First-principles data

MoS2, neutral S vacancy in a sheet, 36-atom cell / AM05 / ionisation energy 5.69 eV
HfTiSe4 (P-3m1, #164), neutral vacant hafnium site, 24-atom cell, μ_i = μ_i(pure element) / r2SCAN+D3(BJ) / energy of formation 7.80 eV
InI (010) (Cmcm, #63), 18.7 Å slab / PBE+SOC / calculated band gap 1.57 eV
hP12-WB2 (P63/mmc), O substituting for B (site 3 of 3), 12.5% O / PBEsol / DOS within ~0.4 eV of E_F 0.336 states/eV per atom
alpha-GeSe (Pnma, #62), free-standing 2D crystal, 2 monolayers / rev-vdW-DF2 / ionisation energy 4.72 eV; vs expt.: GeSe (orthorhombic (GeS-type, Pnma)): ionisation energy 5.47 eV (photoemission)
1T-NbS2 (P-3m1), sheet, 2 layers / PBE+D3(BJ) / cleaving energy 0.63 J/m2
NaFeAs (100) (P4/nmm, #129), 9.8 Å slab / r2SCAN (remark: doubtful: it includes the strain energy of another functional's geometry) / specific surface energy 1.13 J/m2
Ge3Si5 (P3m1, #156), neutral vacant germanium site (site 1 of 3), supercell size: 32 atoms / PBE / calculated energy of the lowest unoccupied state relative to the highest occupied state 0.000 eV
Sn3Si2GeO12 (P2, #3) / PBEsol (remark: doubtful: it includes the strain energy of another functional's geometry) / heat of formation -1.79 eV per atom
InGa2As2Sb (P3m1), (11-20) surface, 6.4 Å film / r2SCAN+D3(BJ) / electron affinity χ 4.57 eV
ScYAlN3 (P3m1, #156), lead atom occupying an yttrium lattice site, on 1 of 4 sublattice sites / mBJ (remark: doubtful) / total spin moment per cell 0.000 μ_B / maximum site-projected spin moment 0.000 μ_B
GeSb2Se4, neutral vacant selenium site (site 2 of 4) in a sheet, supercell size: 28 atoms / PBE0@PBE (remark: doubtful) / ionisation energy 5.24 eV
HfZrO4 (110) (I4_1/a, #88), 7.1 Å slab / HSE06@PBE / electron affinity χ 1.42 eV
Ga2AlSb3 (P3m1, #156) / PBE / cell volume per atom 30.1 Å³/atom
Pb5S3Se2 (010) (Immm, #71), 12.2 Å slab / PBE / specific surface energy 0.13 J/m2
CsCl-type LiPb (110), 12.4 Å slab / PBEsol / specific surface energy 0.54 J/m2